ZrPdSn (P63/mmc), Vac_Sn (q = 0) center, calculated in a cell of 36 atoms by BEEF-vdW -> DOS within ~0.4 eV of E_F 0.551 states/eV per atom
Rh5Cu (C2/m) by PBEsol -> frequency of the lowest Γ-point optical mode (negative values denote imaginary frequencies) 138.6 cm⁻¹
SnZrBr6 (C2/m) by HISS+SOC -> theoretical direct band gap 2.973 eV
Cu2CoIrS4 (Pm) by LDA (remark: doubtful: it includes the strain energy of another functional's geometry) -> enthalpy of mixing ΔH_mix from the P21/m end members CuIrS2 and CuCoS2 14.56 meV per atom
TiAu2Zn2 (Cmcm) by PBEsol (remark: without LO-TO splitting) -> highest phonon wavenumber at q = 0 (without LO–TO splitting) 245 cm⁻¹
Cs3RbNa2As2 (P3m1), (11-20) surface, 8.1 Å film by r2SCAN -> E_vac − E_VBM 2.19 eV
NbVRu2 (P4/mmm), Va_Nb (q = 0) center, calculated in a cell of 32 atoms by BLYP -> DOS within ~0.4 eV of E_F 1.022 states/eV per atom
ZnCN2 (zinc cyanamide) (I-42d), Hg_Zn center, substituted fraction x = 1/12 by PBEsol (remark: doubtful: the cell isn't fully relaxed) -> theoretical widest DOS gap near the Fermi level E_F 2.788 eV, theoretical HOMO-LUMO gap 2.788 eV [expt.: undoped ZnCN2 (I-42d): band gap = 4.32 eV (indirect gap)]
Na5Cl4Br (C2/m) by r2SCAN (remark: doubtful) -> hole effective mass (harmonic mean over directions) 1.587 m0
TeSe2, ultrathin sheet by LDA -> theoretical widest DOS gap near the Fermi level E_F 0.419 eV, theoretical HOMO-LUMO gap 0.419 eV
La6Au3Cd2Cu10Sn9 (C2), middle pair by PBEsol -> DOS within ~0.4 eV of E_F 0.430 states/eV per atom
2H-silver, Nb_Ag center, 4.17% Nb substitution by r2SCAN -> DOS within ~0.4 eV of E_F 0.357 states/eV per atom
La3TiSb5 (P63/mcm), Hf_Ti center, substituted fraction x = 1/4 by SG4 (remark: doubtful: it includes the strain energy of another functional's geometry) -> substitution energy E_sub -0.18 eV
RuRh4Pt4, (100) thin film, approximately 8 Å thick, indexed in the ordered unit cell, with Ni on the outermost Pt sites by HISS -> vacuum work function 4.14 eV
ordered Bi2S2.5Se0.5 (C2/m), (010) facet, 8.1 Å thick layer by PET-OMat-S+D3(BJ) (machine-learned potential) -> surface energy γ 0.45 J m⁻²
In3GaAs4 (Pmm2), Al substituting for In (site 2 of 2), 1 in 12 by r2SCAN -> lattice parameter a 4.214 angstrom, b-axis lattice constant 8.438 angstrom, c-axis lattice parameter 5.982 angstrom, average of the 4 shortest interatomic distances from the doping site 2.482 angstrom, relative variation of the volume per atom -1.390 %